First-principles data

crystal & symmetry & system & method & result & experiment \\
\hline
beta-beryllium oxide & - & ε_[100] = +4.5%, uniaxial & r2SCAN+D3(BJ) & atomic volume 7.2 Å³/atom & unstrained BeO (P42/mnm): volume = 6.97 Å³/atom (diffraction) \\
NiZn$_2$Al$_6$ & P$\bar{6}$2m & - & LDA & atomic volume 14.6 Å³/atom & - \\
Zn$_5$S$_2$Se$_2$Te & R3m & (10$\bar{1}$0) biaxial strain, ε = +3% & LDA & calculated VBM–CBM gap 0.00 eV & - \\
Cs2CaTeS & Ima2 & - & optB88-vdW & harmonic average of the effective mass of holes over crystal directions 1.086 mₑ; ω$_{max}$(Γ) of the simulation cell 291.4 cm-1 & - \\
Ba$_3$SrHf$_2$Se$_4$S$_4$ & P1 & - & TPSS & calculated VBM–CBM gap 2.77 eV & - \\
InC3O6H3 & R3m & - & PBEsol & frequency of the lowest Γ-point optical mode (negative values denote imaginary frequencies) 64.90 cm-1; direction-averaged optical dielectric constant 3.559; n$_∞$ (orientational average) 1.887; birefringence n$_∥$ − n$_⊥$ relative to the optic axis -0.024 & - \\
NbWSSe$_3$ & P3m1 & (0001) biaxial strain, ε = +1.6% & HSE06+D3(BJ) & density of electronic states g(E) within roughly 0.2 eV on either side of the Fermi level 0.392 states/eV per atom; elastic strain energy 7.169 meV per atom; average in-plane stress (tensile positive) 3.885 GPa & - \\
InAl$_2$GaBAs$_5$ & Cm & (001) biaxial strain, ε = +1% & PBEsol & calculated minimum vertical band gap 0.518 eV & - \\